Computed values

L11 CuNi, -3.6% biaxial strain in the (0001) plane; DFT-LDA; electronic density of states near the Fermi level (within about 0.2 eV) 0.748 states/eV per atom; mean Fermi velocity ⟨vF⟩ 3.989 10⁵ m/s
Ge4SSeTe2 (space group Pm); SCAN (remark: doubtful: the gap is so narrow that the bands may be inverted); electron effective mass m* 0.31 m₀
ZrPbSc2O6 (space group Pmn21, #31), +3% uniaxial strain along [100]; DFT (PBE); calculated bandgap 3.2 eV
AlSb (space group F-43m), +1% biaxial strain in the (001) plane; DFT (PBE) (remark: without LO-TO splitting); maximum zone-center phonon frequency (no LO-TO splitting) 299 cm⁻¹ [experiment: unstrained AlSb (F-43m): highest zone-centre phonon = 319 cm⁻¹ (infrared reststrahlen reflectivity)]
Sn6S (space group P-31c, #163), -0.5% biaxial strain in the (0001) plane; vdW-DF; electronic density of states near the Fermi level (within about 0.4 eV) 0.502 states/eV per atom
iron(II) iodide, 2D sheet; DFT (PBEsol); electronic density of states near the Fermi level (within about 0.2 eV) 1.131 states/eV per atom; spin polarization near the Fermi level -97.53 %; maximum local spin moment 3.358 μ_B
MoSSe, 2D sheet, +2% biaxial strain in its plane; DFT (PBEsol); average nearest-neighbor distance 2.449 Å; thickness t measured between outermost atomic centres 3.180 Å; d_min(Se–first shell) 2.524 Å; longest Se bond length in the first coordination shell 2.524 Å
AlInSe2Te (space group Cm, #8), +1.5% uniaxial strain along [100]; r2SCAN+rVV10; calculated bandgap 0.0 eV
ordered In0.5Ga0.5AlO3 (space group Cm, #8); PET-MAD-S 1.6 (machine-learned potential); V/N 10 Å³/atom
ScGaAl2O6 (space group R3); r2SCAN meta-GGA (remark: doubtful); directionally averaged hole effective mass (harmonic mean) 1.163 m₀
Au3Sr2Sb3O8 (space group R32, #155); SevenNet-0 (machine-learned potential); ΔEf -1.1 eV per atom
ordered In0.5Ga0.25Al0.25Sb (space group Cm, #8); PET-MAD-S 1.6 (machine-learned potential); bulk modulus 45 GPa
ordered Sc2Se1.5Te1.5 (space group Cm, #8); DFT-LDA; V/N 23 Å³/atom
PbAs2Nb2O9 (space group I4/mmm, #139); DFT (PBE); length of lattice vector a 4.086 Å; unit-cell edge length c 21.62 Å; ρ 6.320 g cm⁻³; average nearest-neighbor distance 2.036 Å
manganese disulfide (space group Pnnm, #58), +1.5% biaxial strain in the (001) plane; RPBE; maximum local spin moment 1.364 μ_B [experiment: unstrained MnS2 (Pa-3): ordered moment = 5 μB (for Mn, 4.2 K)]
GaC (space group P63/mmc, #194); PET-OMAD-S (machine-learned potential) (remark: without LO-TO splitting); maximum zone-center phonon frequency (no LO-TO splitting) 607 cm⁻¹
GePb3C3Sn (space group P3m1, #156), at 6 GPa; WC; electronic density of states near the Fermi level (within about 0.2 eV) 0.200 states/eV per atom
bracewellite (HCrO2); SevenNet-0 (machine-learned potential); bulk modulus 147 GPa [experiment: HCrO2 (Pmn21): bulk modulus = 191 GPa (300 K, synchrotron X-ray diffraction to 6.2 GPa)]
ZnPbSe2 (space group R-3m, #166), on the lattice of PbCdSe2; DFT (PBEsol); average nearest-neighbor distance 2.861 Å; mean bond length between the Zn site and its 6 nearest neighbours 2.779 Å
Sn3CuAg2 (space group P63/mmc, #194); DFT (PBEsol); V/N 21 Å³/atom
CGeSi6 (space group P3m1, #156); DFT (PBE); ρ 2.892 g cm⁻³; average nearest-neighbor distance 2.206 Å; length of lattice vector a 3.690 Å; unit-cell edge length c 12.33 Å; mean bond length between the C site and its 4 nearest neighbours 2.132 Å
ordered MgS0.25Se0.25Te0.5 (space group Pm, #6); PET-OMat-S+D3(BJ) (machine-learned potential); V/N 28 Å³/atom
Al6N5P (space group P-6m2, #187); DFT-LDA; calculated bandgap 1.4 eV
MnAl (space group P4/mmm, #123); DFT-LDA (remark: not the ground state); electronic density of states near the Fermi level (within about 0.4 eV) 1.539 states/eV per atom; maximum local spin moment 1.541 μ_B [experiment: MnAl (τ, P4/mmm): ordered moment = 1.94 μB (for Mn)]
FeNiO2 (space group P4/mmm), -1.5% biaxial strain in the (001) plane; DFT (PBE); length of lattice vector a 3.004 Å; unit-cell edge length c 4.303 Å; ρ 6.267 g cm⁻³; average nearest-neighbor distance 2.124 Å; d_min(Fe–first shell) 2.124 Å; longest Fe bond length in the first coordination shell 2.151 Å
NiFe (space group I41/amd); DFT (PBE); electronic density of states near the Fermi level (within about 0.2 eV) 1.033 states/eV per atom; mean Fermi velocity ⟨vF⟩ 2.607 10⁵ m/s; spin polarization near the Fermi level -70.04 %; maximum local spin moment 2.657 μ_B; directionally averaged bare plasma frequency 5.880 eV; ωp (basal plane) 5.791 eV [experiment: NiFe (alloy, Fm-3m): ordered moment = 2.6 μB (for Fe, neutron diffuse scattering)]
MnAsTe3 (space group C2/m); rev-vdW-DF2; V/N 27 Å³/atom
SnGePb3 (space group Cm, #8); PET-OMat-S (machine-learned potential) (remark: without LO-TO splitting); maximum zone-center phonon frequency (no LO-TO splitting) 211 cm⁻¹
ordered Al0.5In0.5CuO2 (space group P-3m1, #164); DFT (PBEsol); V/N 12 Å³/atom
Ga2NAs (space group P3m1, #156), +2.4% biaxial strain in the (0001) plane; HSE06 hybrid DFT; calculated bandgap 0.0 eV
Sn2Cu (space group Cmmm, #65); rev-vdW-DF2; calculated bandgap 0.0 eV
Ca2TeSe (space group P4/nmm); PBE+D3(BJ); ΔEf -1.9 eV per atom